ErIrSi (Pnma): theory against experiment

Volume: calculated: r2SCAN 17.44 Å³/atom | expt.: 17.39 Å³/atom (diffraction); 17.38 Å³/atom (diffraction)